r2SCAN meta-GGA run on monoclinic indium tungsten oxide (In2W3O12) [P2/c] finished: density = 7.66 g/cm³, energy above competing phases = 6 meV/atom, cohesive energy = 5.86 eV/atom
r²SCAN+rVV10 run on cubic strontium platinum selenide (Sr2PtSe) [Fm-3m] finished: theoretical band gap = 1.29 eV
r2SCAN meta-GGA run on orthorhombic KClO4 finished: volume = 14.9 Å³ per atom [measured: volume 14.80 Å³/atom (120 K, diffraction)]
r²SCAN+rVV10 run on HoScO2Cl2 [Pmma] finished: density = 5.31 g/cm³, energy above competing phases = 46 meV/atom
r2SCAN meta-GGA run on cubic Sc-Ru-Au compound Sc2RuAu [Fm-3m] finished: density = 9.11 g/cm³, cohesive energy = 5.15 eV/atom, states at Fermi level = 0.54 per eV per atom
r2SCAN meta-GGA run on trigonal lithium cerium arsenide (Li3CeAs2) [P-3m1] (remark: the magnetic order is undecided) finished: net moment = 0.00 μB per atom
r²SCAN+rVV10 run on LiTaN2 [R-3m] finished: density = 8.70 g/cm³, cohesive energy = 6.16 eV/atom
r2SCAN meta-GGA run on rhombohedral tin rhenium fluoride (SnReF6) [R-3] finished: volume = 13.1 Å³ per atom
r2SCAN meta-GGA run on orthorhombic lutetium ruthenium carbide (Lu2RuC2) [Pnma] finished: net moment = 0.00 μB per atom
DFT (PBE) run on orthorhombic W3BP2 [Amm2] finished: net moment = 0.00 μB per atom
DFT (PBE) run on KMnBiTe [Cmmm] finished: largest atomic moment = 3.64 μB, magnetisation = 0.00 T, size of the spin polarisation at Fermi level = 0.0 %, lead of parallel spins over the best other order = -199 meV per magnetic atom
a learned potential, on a structure that the potential relaxed and DFT didn't run on Na3Ru4P5 [C2/m] finished: volume by a learned potential, on a structure that it relaxed and DFT didn't = 16.60 Å³ per atom, formation energy by a learned potential, on a structure that it relaxed and DFT didn't = -0.504 eV per atom, energy above rivals by a learned potential, on a structure that it relaxed and DFT didn't = 93 meV per atom
r2SCAN meta-GGA run on orthorhombic sodium lead lutetium oxide (NaPbLuO4) [Pmc21] finished: density = 8.46 g/cm³, cohesive energy = 5.00 eV/atom
DFT (PBE) run on orthorhombic cerium rhenium silicide (CeRe2Si) [Cmcm] finished: density = 12.69 g/cm³, energy above competing phases = 248 meV/atom, cohesive energy = 6.30 eV/atom, states at Fermi level = 0.92 per eV per atom
r²SCAN+U run on Li2Co2(SO4)3 [Fmm2] finished: energy of formation = -1.74 eV per atom
r²SCAN+rVV10 run on cubic americium telluride (AmTe) [Fm-3m] finished: volume = 33.0 Å³ per atom